GaZrNbO6 (space group P42nm) by HSE06 → calculated band gap 3.77 eV
orthorhombic Ba$_{3}$Sb$_{2}$O (space group Pbam) by HSE06 → calculated band gap 0.91 eV
orthorhombic BaLu$_{2}$Te$_{4}$ (space group Pnma) by HSE06 → calculated band gap 1.40 eV
AgIr(SO4)2 (space group C2/m) by HSE06 → calculated band gap 3.66 eV
Rb2LiNbS4 (space group P-1) by TASK → calculated band gap 3.10 eV
tetragonal Sr$_{2}$CuGaO$_{3}$S (space group P4/nmm) by r2SCAN → calculated band gap 1.19 eV [measured: band gap 2.43 eV (powder, diffuse reflectance)]
rhombohedral BaNb$_{2}$O$_{3}$(PO$_{4}$)$_{2}$ (space group R-3m) by HSE06 → calculated band gap 3.51 eV [measured: band gap 3.55 eV (powder, UV/Vis spectroscopy)]
cubic Ni$_{3}$Cu$_{13}$ (space group Im-3m) by r2SCAN → calculated band gap 0.00 eV
monoclinic cobalt arsenate (Co$_{3}$(AsO$_{4}$)$_{2}$) (space group P2$_{1}$/c) by r²SCAN+U → calculated band gap 2.70 eV
monoclinic rubidium iron pyrophosphate (RbFeP$_{2}$O$_{7}$) (space group P2$_{1}$/c) by r²SCAN+U → calculated band gap 2.86 eV
HfSe3 (space group P21/m) by HSE06 → calculated band gap 0.57 eV [measured: optical gap 1.02 eV (ZrSe3 type, diffuse reflectance spectroscopy)]
cubic calcium iron hydride (Ca$_{2}$FeH$_{6}$) (space group Fm-3m) by HSE06 → calculated band gap 3.93 eV
rhombohedral magnesium zirconate (MgZrO$_{3}$) (space group R3c) by HSE06 → calculated band gap 6.51 eV
cubic boron arsenide by HSE06 → calculated band gap 1.83 eV [measured: band gap 1.82 eV (cubic (zinc blende), single crystal, 300 K, UV-visible absorption)]
CaLaCoNbO6 (space group P21) by HSE06 → calculated band gap 3.88 eV
monoclinic LiCa$_{2}$Ge$_{2}$ (space group C2/m) by r2SCAN → calculated band gap 0.00 eV
La2MnH6 (space group Fm-3m) by HSE06 → calculated band gap 0.00 eV
ferroelectric barium aluminate by HSE06 → calculated band gap 5.80 eV [measured: optical gap 6.5 eV (roughly, at 10 K, by ultraviolet excitation spectroscopy, on a powder)]
orthorhombic HfBi (space group Cmcm) by r²SCAN+rVV10 → calculated band gap 0.00 eV
tetragonal Zn$_{2}$SiTe$_{4}$ (space group I-42m) by G0W0 with spin-orbit coupling → calculated band gap 2.07 eV
monoclinic K$_{4}$P$_{2}$O$_{6}$·4H$_{2}$O (space group Cc) by HSE06 → calculated band gap 6.15 eV
rhombohedral Zn$_{3}$In$_{2}$Te$_{6}$ (space group R3) by HSEsol → calculated band gap 1.55 eV
VS (space group P63/mmc) by HSE06 → calculated band gap 2.67 eV
Ca3N2 (space group R-3c) by HSE06 → calculated band gap 1.72 eV [measured: Ca3N2 (α, anti-bixbyite, Ia-3): band gap 1.55 eV]
rhombohedral Mg$_{2}$AlCr$_{3}$S$_{8}$ (space group R-3m) by HSE06 → calculated band gap 2.83 eV
KAuF4 (space group I4/mcm) by HSE06 → calculated band gap 4.60 eV
monoclinic Cu$_{3}$AsSe$_{2}$S$_{2}$ (space group C2) by r2SCAN → calculated band gap 0.00 eV
In2AlP3 (space group I-4m2) by HSE06 → calculated band gap 2.10 eV
SrAg2V4O12 (space group P4/nbm) by HSE06 → calculated band gap 3.80 eV
LiLaRh2As2 (space group P-3m1) by r2SCAN → calculated band gap 0.00 eV
Mg2ZnS3 (space group Cc) by HSE06 → calculated band gap 4.14 eV
tetragonal SrCu$_{2}$GeS$_{4}$ (space group I-42m) by HSE06 → calculated band gap 1.97 eV [measured: SrCu2GeS4 (trigonal): band gap 2.8 eV]